Simulation summary

crystal, space group, case, functional, remark, result, experiment
ZrLuN2, "R-3m, #166", -, MS0, -, volume 12.5 Å³/atom, -
Ta10MoW, C2/m, -, r2SCAN, -, density of states within about 0.4 eV of the Fermi level 1.087 states/eV per atom, -
Co4Eu2AsP3, "Amm2, #38", -, r2SCAN, doubtful: it relaxed to a cell whose proportions differ from the given one's by over 8%, volume 15.8 Å³/atom, -
Cs4AgAuPAs, Cm, -, r2SCAN+D4, doubtful: it includes the strain energy of another functional's geometry, formation energy -0.50 eV/atom, -
Mo3Nb5, "P4/mmm, #123", -, WC, -, formation energy -0.11 eV/atom, -
Au3Al, P4/mmm, -, optPBE-vdW, -, lowest optical phonon at the zone centre (negative if imaginary) 10.87 cm⁻¹, -
CoFeSc3Mg, "I4/mmm, #139", -, PET-OMat-S (machine-learned potential), -, transverse speed of sound in a polycrystal 3.025 km/s; elastic Debye temperature 382.4 K, -
AlSc2YN4, "R-3m, #166", (10-10) in-plane biaxial strain of +1.6%, M06-SX, -, calculated band gap 1.47 eV, -
In3CuLu, "I4mm, #107", -, r2SCAN, -, "density of states within about 0.2 eV of the Fermi level 0.215 states/eV per atom; Drude plasma energy (mean over directions) 4.278 eV; Drude plasma energy (in the basal plane) 4.837 eV; Drude plasma energy (along c) 2.849 eV; resistivity times mean free path, ρλ (mean over directions) 25.61 10⁻¹⁶ Ω m²; resistivity times mean free path, ρλ (in the basal plane) 20.62 10⁻¹⁶ Ω m²", -
Sn2Ge3S2Te3, Cm, "+1% uniaxial strain along [100], other dimensions held", r2SCAN, without LO-TO splitting, highest zone-center phonon frequency 253 cm-1, -
Al4ScSb3P2, "P1, #1", -, LDA, doubtful: it includes the strain energy of another functional's geometry, formation energy -0.33 eV/atom, -
Ca2BaO3, "Immm, #71", -, LDA, -, shear modulus (Hill average) 56.66 GPa; Young's modulus (Hill average) 144.2 GPa; Poisson's ratio (Hill average) 0.272; longitudinal speed of sound in a polycrystal 6.165 km/s; transverse speed of sound in a polycrystal 3.449 km/s, -
GaAlSrSe4, "Ama2, #40", -, rev-vdW-DF2, doubtful: it includes the strain energy of another functional's geometry, formation energy -1.17 eV/atom, -
Y3AgO6, P2/m, on the lattice of La3AgO6, PBEsol, without LO-TO splitting, highest zone-center phonon frequency 553 cm-1, -
PtNb2S4Se2, "P3m1, #156", -, LDA, -, formation energy -0.84 eV/atom, -
ordered InAs0.4Sb0.6, "R-3m, #166", -, MACE-MPA-0 (machine-learned potential), -, elastic constant C44 30.90 GPa; Poisson's ratio (Hill average) 0.332; longitudinal speed of sound in a polycrystal 3.320 km/s; transverse speed of sound in a polycrystal 1.667 km/s; elastic Debye temperature 186.6 K, -
AlBP2, "Pmn21, #31", +1.6% uniaxial strain parallel to [001], GW (G0W0 from r2SCAN), -, calculated smallest direct gap 1.616 eV, -
ordered Ba2Sb0.5P0.5, "P4/mmm, #123", cell parameters taken from Ba4AsP, HSE06, -, calculated band gap 0.00 eV, -
Rb2PbO3, Cmc21, on the lattice of Cs2PbO3, PBEsol, -, calculated band gap 1.33 eV, -
AlGa5N6, "P3m1, #156", -, GFN1-xTB (tight binding), -, volume 12.9 Å³/atom, -
Hg2Cd3Se4Te, "Cm, #8", -, MACE-MPA-0 (machine-learned potential), -, shear modulus (Hill average) 13.26 GPa; Young's modulus (Hill average) 35.59 GPa; Poisson's ratio (Hill average) 0.342; longitudinal speed of sound in a polycrystal 2.992 km/s; transverse speed of sound in a polycrystal 1.465 km/s; elastic Debye temperature 154.7 K, -
Nb2GaC MAX phase, P63/mmc, "+2.4% biaxial strain in the (11-20) plane, other dimensions held", r2SCAN, -, lowest optical phonon at the zone centre (negative if imaginary) 73.78 cm⁻¹, -
C14 zirconium dialuminide, -, -, PBEsol, -, density of states within about 0.4 eV of the Fermi level 0.381 states/eV per atom, -
tantalum disulphide, "R-3m, #166", -, vdW-DF-cx, without LO-TO splitting, highest zone-center phonon frequency 375 cm-1, "TaS2 (2H, P63/mmc): highest zone-centre phonon 404 cm⁻¹ (single crystal, 300 K, Raman spectroscopy)"